DFT results

TiMoSi2C4 (P3m1), under 8 GPa pressure
functional: optB88-vdW
volume: 11.4 Å³ per atom

BaGa2B2O7 (R32)
functional: SevenNet-0+D3(BJ) (machine-learned potential)
volume: 15.9 Å³ per atom
experiment: BaGa2B2O7 (Cmcm): volume 12.36 Å³/atom (diffraction)

Cs2AuCl (P4/mmm)
functional: LDA
volume: 30.9 Å³ per atom

SrZrAs2O8 (C2/m)
functional: GGA-PBEsol
volume: 15.0 Å³ per atom

B19 WIr (Pmma), -2.25% biaxial strain in the (010) plane
functional: r²SCAN
volume: 14.4 Å³ per atom
experiment: unstrained WIr (Pmma): volume 14.78 Å³/atom (diffraction)

magnesium orthogermanate (Imma)
functional: r²SCAN
volume: 10.3 Å³ per atom
experiment: Mg2GeO4 (Fd-3m): volume 10.01 Å³/atom (diffraction)

Si3GeTe4I4 (P1), under biaxial strain of -1.5% in the (010) plane
functional: HSE06+D3(BJ)
volume: 32.6 Å³ per atom

Rb2InBiI6 (R3)
functional: r²SCAN
volume: 48.7 Å³ per atom

Hf4AuGeN2 (P-6m2)
functional: GGA-PBEsol
volume: 15.2 Å³ per atom

CrB-type tungsten monoboride, uniaxial strain ε = -1.2% along [010]
functional: PET-OMat-S (machine-learned potential)
volume: 10.5 Å³ per atom
experiment: unstrained WB (I41/amd): volume 10.27 Å³/atom (diffraction)

TaCu2 (I4/mmm)
functional: EAM (force field)
volume: 13.4 Å³ per atom

WMo2Pt (P4/mmm)
functional: rev-vdW-DF2
volume: 15.6 Å³ per atom

InGa5TlSb7 (R3m)
functional: LDA
volume: 29.8 Å³ per atom

SrAuIn2Ge (I4mm)
functional: OFR2
volume: 24.1 Å³ per atom

Mg4YSc3Ir2 (Amm2)
functional: vdW-DF-cx
volume: 21.2 Å³ per atom

MgZnO2 (P4/nmm), under 4 GPa pressure
functional: r²SCAN
volume: 9.3 Å³ per atom

Y2Ni6B (Fm-3m)
functional: HSEsol
volume: 12.6 Å³ per atom

aluminum vanadate (F-43m)
functional: OFR2
volume: 21.0 Å³ per atom

Mo2RuNi (P4/mmm)
functional: PET-OMat-S (machine-learned potential)
volume: 13.9 Å³ per atom

stannite-type Cu2HgSiTe4, under biaxial strain of +3% in the (110) plane
functional: PET-MAD-S 1.6+D3(BJ) (machine-learned potential)
volume: 28.6 Å³ per atom

PtCu2Al4 (Cmmm)
functional: GGA-PBEsol
volume: 14.5 Å³ per atom

rubidium (I4/mmm)
functional: BEEF-vdW
volume: 93.8 Å³ per atom
experiment: Rb (Im-3m): volume 88.70 Å³/atom (90 K, diffraction)

CaMg3P2N6 (P1)
functional: r²SCAN
volume: 11.5 Å³ per atom

chalcopyrite MgSiN2 (I-42d)
functional: LDA
volume: 10.4 Å³ per atom